aluminum chloride, point defect Ge$_{\mathrm{Al}}$ in a sheet, Ge doping level: 12.5% / HSE06+D3(BJ) / electron affinity χ 5.80 eV
TiRhCoAl (P4mm) / RPBE / D(E) averaged from about 0.4 eV below to about 0.4 eV above E$_{F}$ 0.694 states/eV per atom
Rb$_{2}$Hf$_{2}$O$_{5}$ (P4/mmm), point defect Vac$_{\mathrm{Hf}}^{0}$, 36-atom supercell, referenced to the pure elements / PET-OMat-S+D3(BJ) (machine-learned potential) / ΔE$_{f}$ 14.01 eV
BaLaGaO4 (P212121), Ge substituting for Ga, 1 in 4 / DFT-PBE / energy of substitution 1.75 eV
FePI (Pmn21), neutral Fe-on-P antisite, 24-atom cell, from the pure elements / DFT-PBEsol / ΔE$_{f}$ 2.70 eV
Ba4ZrTiSn2O12 (I4/mmm) / DFT-r2SCAN (remark: doubtful) / electron effective mass m* 0.45 m_e
beta-GaSe (P63/mmc), sheet, 2 layers / rev-vdW-DF2 / ionization potential 5.69 eV; vs experimental value: GaSe (P-6m2): ionisation energy = 5.4 eV (ultraviolet photoemission in ultrahigh vacuum)
Li$_{2}$Mg (Cmcm), (1 0 0) facet, 7.3 Å thick / BLYP / surface energy σ 0.47 J m⁻²